Calculated properties

With PBEsol, we obtain for tetragonal LaAu₂GaSn in P4/nmm, #129 (remark: without LO-TO splitting) an ω_max(Γ) of 204 cm⁻¹.
Calculations on Y2LuScS6 in C2/m with r2SCAN yield a calculated band-gap energy of 1.00 eV.
With PBEsol, we obtain for As substituting for Pb in Ba4ScPb3O12 in Im-3m (1 in 6) a substitution energy of -3.17 eV.
Calculations on cubic W₄AlSe₈ in F4̄3m, #216 with PET-MAD-S 1.6 (machine-learned potential) yield a formation energy from the elements of -0.58 eV/atom.
With AK13, we obtain for FeSi-type ruthenium monosilicide a calculated maximum bandgap in the neighbourhood of the Fermi energy of 0.257 eV and a calculated gap between the highest occupied and lowest unoccupied levels of 0.257 eV. When it is measured, the band gap is 0.31 eV (activated resistivity).
Calculations on a tetragonal KLiS(1 0 0) slab in P4/nmm, #129 (17.1 Å film) with LDA yield a calculated band-gap energy of 2.25 eV.
With vdW-DF, we obtain for Mg2Cd3AgCu2 in C222 (remark: doubtful: it includes the strain energy of another functional's geometry) a mixing energy relative to MgAg₂Cu and MgCd₂Cu in the I4/mmm structure of -8.516 meV atom⁻¹.
With PBEsol+DMFT, we obtain for a neutral Fe vacancy (site 2 of 3) in Fe5Al2 in R-3m (28-atom cell) a largest long-lived d-shell local moment in the paramagnetic state of 2.336 μ_B and a largest instantaneous d-electron local moment of 2.627 μ_B.
Calculations on Au2Cu2SnBi in I4mm with MACE-MPA-0 (machine-learned potential) (remark: without LO-TO splitting) yield an ω_max(Γ) of 162 cm⁻¹.
With r2SCAN, we obtain for orthorhombic Ni₅Al₃ in Cmmm, #65 (remark: doubtful: it includes the strain energy of another functional's geometry) a formation energy from the elements of -0.57 eV/atom.
Calculations on a substitutional Sb impurity at the S site (SbS) (next to 3 Cd and 1 Hg) in trigonal Cd₅HgS₂Se₄ in P3, #143 (25% Sb) with HSE06 yield a calculated maximum bandgap in the neighbourhood of the Fermi energy of 0.881 eV and a calculated gap between the highest occupied and lowest unoccupied levels of 0.000 eV.
Calculations on the (100) surface of CaNiSiGe2 in I4mm (4.2 Å film) with vdW-DF-cx yield a density of states within about 0.2 eV of the Fermi energy of 0.679 states/eV per atom.
Calculations on a substitutional Ga impurity at the Cd site (GaCd) (next to 3 S and 1 Se) in monoclinic Cd₂Zn₄S₅Se in Pm, #6 (1 in 4) with LDA (remark: doubtful: it includes the strain energy of another functional's geometry) yield a substitution energy of 0.78 eV.
Calculations on tetragonal GaMoO₄F in P4/nmm, #129 with r2SCAN (remark: doubtful) yield a conduction-band effective mass of 1.50 m₀.
With HSE06, we obtain for neutral Y on the Al site (YAl) (9-fold site) in trigonal Y₃PdAl₅ in P31m, #157 (27-atom cell) a density of states within about 0.4 eV of the Fermi energy of 0.338 states/eV per atom.
With HSE06, we obtain for an orthorhombic LaBi₂Sb₂(1 0 0) slab in Cmcm, #63 (4.5 Å film) a density of states within about 0.2 eV of the Fermi energy of 0.223 states/eV per atom.